formula; space group; system; functional; remark; result; expt.
CsCl-type AuZn; -; -; PBEsol; -; "lattice constant a 3.129 Å; density 14.21 g/cm³; mean distance to the nearest neighbour 2.710 Å; shortest distance from Zn to its first shell of neighbours 2.710 Å; longest distance from Zn to its first shell of neighbours 2.710 Å"; a = 3.147 Å (diffraction)
YScAl₂N₄; Pmm2; -; LDA; -; electron effective mass 0.35 m_e; -
KLaTi₂O₆; P4/mmm; +2% biaxial strain in the (001) plane; r2SCAN; doubtful; hole mass (harmonic mean over directions) 1.194 m_e; -
CrTiHfN₃; I4mm; -; PBEsol; -; magnetic moment 0.34 μB/atom; -
ordered Ge₀.₇₅Si₀.₂₅; P3m1; -; HSE06; -; theoretical smallest direct gap 0.534 eV; -
Sc3Ge2Cl; P-3m1; -; PBEsol; -; formation energy -1.00 eV/atom; -
HfTiB2; P21/m; -1% biaxial strain in the (001) plane; PBE; -; "longest distance from B to its first shell of neighbours 1.841 Å; strain normal to the (001) plane 0.527 %"; -
phosphorus triiodide (PI₃); P6₃; -; r2SCAN+D3(BJ); -; volume 40.3 Å³/atom; -
ordered GaSe₀.₅S₀.₅; -; atomically thin sheet; HSE06@PBE; -; theoretical band gap 2.84 eV; -
yttrium orthoaluminate (YAlO₃); Pnma; -; PBEsol; -; energy relative to the Pm-3m structure -131.5 meV/atom; -
ordered AlSe₀.₅S₀.₅; P6̄m2; -0.8% biaxial strain in the (0001) plane; PBEsol; -; theoretical band gap 1.21 eV; -
platinum(II) sulfide (PtS); P4₂/mmc; +1.8% shear strain between [110] and [001]; r2SCAN; -; lowest optical phonon at the zone centre (negative if imaginary) 108.0 cm⁻¹; -
ordered Al₀.₇₅In₀.₂₅P; P4̄3m; +1% biaxial strain in the (001) plane; GW (G0W0 from PBE); -; theoretical smallest direct gap 2.181 eV; -
iron(II) sulfide (FeS); R3̄m; -; LDA; -; "density of states within about 0.4 eV of the Fermi level 0.619 states/eV per atom; largest spin moment on one atom 2.734 μB"; FeS (hexagonal): ordered moment 4 μB (for Fe, neutron diffraction)
AlNbAs₂Br₂; -; atomically thin sheet; PBE+SOC; doubtful; electron affinity 4.89 eV; -
AgAu₃O₈; Amm2; -; rev-vdW-DF2; -; theoretical band gap 0.00 eV; -
Cu2InAlO4; P-3m1; +1.5% biaxial strain in the (10-10) plane; SevenNet-l3i5 (machine-learned potential); -; "energy relative to the unstrained cell 5.258 meV/atom; mean in-plane stress, positive in tension 4.558 GPa"; -
PtPdNi₂Si₄; Pm; +2% biaxial strain in the (010) plane, other dimensions held; LDA; -; theoretical band gap 0.00 eV; -
Ge₂SnTiO₆; Amm2; -; HSEsol; -; theoretical smallest direct gap 2.948 eV; -
In₂CO; P4/mmm; -2% biaxial strain in the (001) plane; PBE+D4; -; theoretical band gap 0.00 eV; -
CoRu₂; Fm3̄m; -; optB88-vdW; -; "density of states within about 0.2 eV of the Fermi level 1.541 states/eV per atom; mean Fermi velocity 3.076 10⁵ m/s; spin polarisation near the Fermi level -15.20 %; largest spin moment on one atom 0.897 μB"; -
LaPd₃; Pm3̄m; on the lattice of ScPd3; MACE-MPA-0 (machine-learned potential); without LO-TO splitting; highest zone-center phonon 198 cm-1; -
ordered Sn₀.₇₅Ge₀.₂₅S₀.₂₅Se₀.₅Te₀.₂₅; -; atomically thin sheet; PBE+rVV10L; doubtful; electron affinity 3.50 eV; -
NbVO₅; Cm; -1.6% biaxial strain in the (001) plane; PBEsol; -; static dielectric constant 23.4; -
gamma-indium monoselenide; R3m; -; PBE+D3(BJ); -; volume 29.3 Å³/atom; -
Ga₂AlP₃; P3m1; -; PBE; -; bulk modulus 79 GPa; -
AlB3N4; Imm2; at 4.5 GPa; rev-vdW-DF2; doubtful; hole mass (harmonic mean over directions) 1.124 m_e; -
H₄MnO₂Cl₂; C2/m; -; PBE; -; mean distance from the Mn site to its 2 nearest neighbours 2.136 Å; -
ZrTiVN; P6̄m2; -3% biaxial strain in the (0001) plane; PBE; -; density of states within about 0.2 eV of the Fermi level 1.057 states/eV per atom; -
HgMnSeTe; R3̄m; -; LDA; -; magnetic moment 0.58 μB/atom; -
CsCl-type InRh; Pm3̄m; -; MACE-MPA-0 (machine-learned potential); without LO-TO splitting; highest zone-center phonon 160 cm-1; -
hexagonal germanium dioxide; -; -; SevenNet-0 (machine-learned potential); -; bulk modulus 35 GPa; bulk modulus 39.1 GPa (α-quartz)